At the r2SCAN meta-GGA level, TiRu2 [Fd-3m] shows an average DOS within approximately ±0.2 eV of the Fermi level of 1.181 states/eV per atom.

At the r2SCAN meta-GGA level, Ba$_{4}$As$_{2}$BrI [R$\bar{3}$m] shows a CBM effective mass of 0.46 mₑ.

According to SevenNet-0 (machine-learned potential), ZrFe$_{5}$O$_{3}$ [P31m] (on the lattice of ZrTi5O3) has a lowest optical phonon frequency at Γ (imaginary shown as negative) of 103.6 1/cm.

According to r2SCAN+D3(BJ), ordered Al$_{0.5}$In$_{0.5}$P$_{0.25}$As$_{0.25}$Sb$_{0.5}$ [Fmm2] (-1% uniaxial strain along [100]) has an E(ε) − E(0) of 0.766 meV per atom and an applied uniaxial stress (σ > 0 for tension) of -0.897 GPa.

At the LAK level, AgTl$_{2}$AlF$_{6}$ [Fm-3m] shows a ΔH$_{f}$ of -2.79 eV/atom.

According to HSE06 hybrid DFT, NiCuSb$_{2}$ [P-3m1] (+2% biaxial strain in the (11-20) plane) (remark: without LO-TO splitting) has a highest Γ-point phonon frequency of 208 1/cm.

According to DFT (PBEsol), BaLaCd$_{2}$Zn$_{2}$ [P-3m1] has a ρλ perpendicular to the c-axis of 12.96 10⁻¹⁶ Ω m², a ρ$_{0}$ × λ (∥ c) of 36.14 10⁻¹⁶ Ω m², a Hill-averaged Poisson ratio of 0.340, a longitudinal wave velocity of the polycrystalline aggregate of 2.957 km/s, a polycrystalline shear wave velocity of 1.456 km/s and a Debye temperature (elastic) of 162.9 K.

According to DFT-LDA, Ni$_{5}$Al [Cmmm] (-3% uniaxial strain along [001]) has a total magnetic moment per atom of 0.20 Bohr magnetons per atom.

At the CAM-B3LYP level, AuIn$_{2}$SbTe$_{2}$ [I-4m2] (on the lattice of AgIn2SbTe2) shows a calculated E$_{gap}$ of 2.00 eV.

At the PBE0 level, ordered W$_{0.75}$Mo$_{0.25}$Se$_{2}$ [P-6m2] shows a calculated minimum direct band gap of 2.449 eV.

At the HSE06 hybrid DFT level, Ag$_{2}$GeTe$_{2}$Se [Cmc2$_{1}$] (on the lattice of Ag2GeTe2S) shows a calculated minimum direct band gap of 0.931 eV.

At the r2SCAN meta-GGA level, RbSrCO3F [P-6m2] (+2% biaxial strain in the (10-10) plane, other dimensions held) shows a mean distance to the closest neighbouring atom of 1.865 Å, a shortest center-to-vertex distance in the F coordination polyhedron of 2.445 Å and a maximum first-shell bond length around fluorine of 2.445 Å.

According to HSE06 hybrid DFT, YInGa$_{2}$N$_{4}$ [I-4] (-3.6% biaxial strain in the (001) plane, other dimensions held) has a calculated E$_{gap}$ of 2.87 eV.

According to DFT (PBEsol), Mo$_{2}$IrSi$_{3}$ [P4/mmm] has an average DOS within approximately ±0.2 eV of the Fermi level of 0.610 states/eV per atom.

According to DFT-LDA, layered perovskite Sr$_{2}$TiO$_{4}$ has a mean electronic dielectric constant ε$_{∞}$ of 5.034, an isotropically averaged refractive index n(λ → ∞) of 2.244 and a birefringence n$_{∥}$ − n$_{⊥}$ relative to the optic axis of -0.075. In experiments on it, the electronic permittivity is 4.5 (powder, infrared reflectivity fit).

At the r2SCAN meta-GGA level, CoTi [P4/mmm] (on the lattice of CoMn) (remark: doubtful) shows a total magnetic moment per atom of 0.54 Bohr magnetons per atom.

At the r2SCAN+D3(BJ) level, ordered W$_{0.5}$Mo$_{0.5}$S$_{2}$ [P-6m2] (-1% uniaxial strain along [11-20]) shows an average strain perpendicular to the loading direction of 0.192 %.

At the DFT (PBEsol) level, MgCN$_{2}$ [R-3m] (-3% uniaxial strain along [11-20]) shows an E(ε) − E(0) of 4.156 meV per atom and an applied uniaxial stress (σ > 0 for tension) of -4.091 GPa.

At the HISS level, MgGe$_{4}$O$_{9}$ [C2] shows a calculated E$_{gap}$ of 6.04 eV.

According to evGW@r2SCAN, KAuICl [R3m] has a calculated minimum direct band gap of 6.972 eV.

According to r2SCAN+D3(BJ), orthorhombic SiS$_{2}$ (+1.5% uniaxial strain along [100]) (remark: without LO-TO splitting) has a highest Γ-point phonon frequency of 626 1/cm. When unstrained SiS2 (bulk chain structure of edge-sharing tetrahedra, Ibam) is measured, the highest zone-centre phonon is 630 cm⁻¹ (Raman).

At the HSE03 level, Cu$_{2}$SnS$_{3}$ [Imm2] (remark: doubtful) shows a calculated E$_{gap}$ of 0.41 eV.

At the r2SCAN+rVV10 level, ZrAl$_{2}$Mn$_{3}$ [P4/mmm] shows a calculated E$_{gap}$ of 0.00 eV.

At the SCAN level, Na$_{2}$Rh [Fm-3m] (at 1 GPa) shows a volume of 24.6 Å3/atom.